r2SCAN+U predicts that Fe2Rb7F11 (space group C2/m, monoclinic) has a largest atomic moment of 3.43 μB and a magnetisation of 0.00 T.

B3LYP gives rock-salt RbF a magnetic moment of 0.00 μB/atom.

r2SCAN gives PbThLi2 (space group Fm-3m, cubic) a density of 8.77 g/cm³, an energy above competing phases of 224 meV/atom, a cohesive energy of 3.12 eV/atom and a states at Fermi level of 0.47 per eV per atom.

r2SCAN+U predicts that V2Sc3F15 (space group Pm, monoclinic) has a formation energy of -3.83 eV/atom.

r2SCAN gives Al2CoThSi (space group I4mm, tetragonal) a computed band gap of 0.00 eV.

PBE predicts that Mn4Te3S (space group R3m, rhombohedral) has a largest atomic moment of 3.89 μB, a magnetisation of 0.52 T and a lead of parallel spins over the best other order of -449 meV per magnetic atom.

In experiments on CuLa2KS6 (C2/c), the band gap is 2.4 eV (powder, 295 K, diffuse reflectance). DD-r2SCANH with spin-orbit coupling predicts that CuLa2KS6 (space group C2/c, monoclinic) has a computed band gap of 2.89 eV.

r2SCAN predicts that GdCoIn5 (space group P4/mmm) has a volume of 22.2 Å³/atom.